compound	space group	system	functional	remark	result	measured
BiAlO$_3$ (bismuth aluminum oxide)	P4mm	substitutional cadmium impurity at the aluminum site, substituted fraction x = 1/8	r2SCAN	-	lattice parameter a 3.645 Å; c-axis lattice parameter 4.635 Å; average of the 5 shortest interatomic distances from the doping site 2.183 Å; relative change in volume per atom 4.264 %	-
Ba2OsH6	Fm-3m	(111) surface, 9.2 Å film	rVV10	doubtful: it includes the strain energy of another functional's geometry	surface energy γ 0.54 J/m2	-
rutile GeO$_2$	-	substitutional beryllium impurity at the germanium site, substituted fraction x = 1/8	HISS	-	calculated widest band gap in the vicinity of the Fermi level 3.754 eV; calculated occupied-unoccupied gap 0.000 eV; net magnetic moment of the simulation cell (spin only) 2 μB; maximum local spin moment 0.555 μB	undoped GeO2 (rutile, P42/mnm): band gap = 4.68 eV (10 K, optical absorption)
Zn$_3$SeTe$_2$	P6$_3$mc	-	r2SCAN	-	volume per atom 26.6 Å3/atom	-
ZrSnS$_2$Se$_2$	Cm	substitutional bismuth impurity at the tin site (5-fold site), substituted fraction x = 1/4	BEEF-vdW	doubtful: it includes the strain energy of another functional's geometry	energy of substitution 0.53 eV	-
Ta-Ni compound TaNi	P4/mmm	neutral antisite tantalum on the nickel sublattice, 32 atoms/cell	PBEsol	-	electronic density of states near the Fermi level (within about 0.4 eV) 0.919 states/eV per atom	-
Rb$_2$NaHgF$_6$ (rubidium sodium mercury fluoride)	Fm$\bar{3}$m	substitutional silver impurity at the mercury site, substituted fraction x = 1/4	r2SCAN	-	lattice parameter a 8.753 Å; average of the 6 shortest interatomic distances from the doping site 2.019 Å; relative change in volume per atom -0.754 %	-
Pb$_2$CdSnTe$_4$ (lead cadmium tin telluride)	P4mm	-	r2SCAN	-	lattice parameter a 4.535 Å; c-axis lattice parameter 12.69 Å	-
CdSnO$_3$ (cadmium tin oxide)	P2$_1$/m	(010) surface plane, 6.5 Å slab	HSEsol	-	CBM depth below vacuum 4.70 eV	-
fluorite-type PtAl$_2$	-	substitutional antimony impurity at the aluminum site, substituted fraction x = 1/16	r2SCAN	-	energy of substitution 1.04 eV	-
ScNiP (scandium nickel phosphide)	Pnma	(100) surface plane, 9.4 Å slab	r2SCAN	-	mean nearest-neighbour (NN) spacing 2.362 Å; geometric slab thickness excluding atomic radii 8.919 Å; smallest interatomic separation 2.181 Å	-
Ta-Nb-Mo-Al compound TaNbMoAl$_9$	Fmm2	substitutional iron impurity at the aluminum site (next to 8 Al, 2 Nb and 2 Ta), substituted fraction x = 1/27	HSE06	-	energy of substitution 0.05 eV	-
Y-Ag-Al compound YAg$_6$Al$_4$	P$\bar{6}$m2	neutral silver self-interstitial, 33 atoms per supercell, pure elements as reference	SevenNet-l3i5 (machine-learned potential)	-	energy of formation 1.33 eV	-
Ba2Rh	P-3m1	(11-20) surface, 11.1 Å film	r2SCAN	-	WF 2.18 eV	-
BaSrZrS$_2$Te$_2$	Cmcm	-	HSE06	-	volume per atom 30.6 Å3/atom	-
Co4P4Te3Se	Pc	-	PBEsol	-	volume per atom 15.8 Å3/atom	-